DFT results

* Hf3S4Se2 [P-3m1, #164], ordered, space group P-3m1, 33% unlike pairs: PET-MAD-S 1.6+D3(BJ) (machine-learned potential) energy relative to the P-3m1 order with 17% unlike pairs -0.416 meV/atom
* ordered InTe0.5S0.5 [Ima2, #46]: GGA-PBEsol lattice constant a 6.741 Å, lattice constant b 8.129 Å, lattice constant c 8.093 Å, density 5.831 g/cm³, mean distance to the nearest neighbour 2.796 Å, shortest distance from Te to its first shell of neighbours 2.820 Å
* zinc blende ZnTe: GW (G₀W₀@PBE) calculated band gap 2.0 eV [experimental value: band gap 2.26 eV]
* CaSnMoO6 [P312, #149]: GGA-PBEsol (remark: doubtful) hole mass (harmonic mean over directions) 4.048 m_e
* RuPd2Co3Si3 [Amm2], +2.25% shear strain between [001] and [100]: r²SCAN net moment 0.4 μB per atom
* ZrMoSiN [R3m, #160]: DFT-LDA volume 14 Å³ per atom
* ordered Ge0.5Si0.5C [P63mc, #186]: GGA-PBEsol energy of formation 0.1 eV per atom
* zinc blende Si0.5Ge0.5 [F-43m, #216], ε_biax = -0.8% in the (001) plane: GGA-PBEsol volume 21 Å³ per atom